Computed values

Within PBEsol, HfSnSi2O8 in I-4m2 is found to have a V/N of 10.7 A^3/atom. Within PBEsol, PdAu3 in P6_3/mmc is found to have a V/N of 16.4 A^3/atom. Within r2SCAN, Ge4S2SeTe in Cm (at 2 GPa) is found to have a V/N of 22.3 A^3/atom. ordered Sn0.5Si2Ge0.5C2 in Cm was studied in N12, where its V/N equals 12.6 A^3/atom. AgKO2 in C2/c was studied in r2SCAN, where its V/N equals 19.7 A^3/atom. Within PET-MAD-S 1.6 (machine-learned potential), Pd2CaAs3P in Imm2 is found to have a V/N of 21.7 A^3/atom. BiAuKRb in P2_1/m was studied in LDA, where its V/N equals 33.4 A^3/atom. MgSn3SSe3 in R3m was studied in r2SCAN, where its V/N equals 25.3 A^3/atom. MgCdSTe in P3m1 was studied in HSE06, where its V/N equals 29.1 A^3/atom. Within HSE06, ordered Cs0.25K0.5Li0.25Cl in Cmmm is found to have a V/N of 30.2 A^3/atom. Within PBEsol, ThO2 in Fm-3m (at 9 GPa) is found to have a V/N of 13.8 A^3/atom. Experiment gives ThO2 (Fm-3m) at ambient pressure a volume of 14.63 Å³/atom (diffraction). Mo5W2Ta in I4/mmm was studied in PET-OMAD-S (machine-learned potential), where its V/N equals 15.7 A^3/atom. ordered Si0.5Ge0.25Sn0.25 in P3m1 was studied in LDA, where its V/N equals 23.2 A^3/atom. BaCO3 in R3m was studied in rev-vdW-DF2, where its V/N equals 14.6 A^3/atom. Experimentally, BaCO3 (Pnma) has a volume of 15.19 Å³/atom (diffraction). Cu2Ni3La in P6/mmm (-2.4% biaxial strain in the (0001) plane) was studied in PBEsol, where its V/N equals 13.7 A^3/atom. Within vdW-DF3-opt2, V2TaC2 in Immm is found to have a V/N of 11.3 A^3/atom.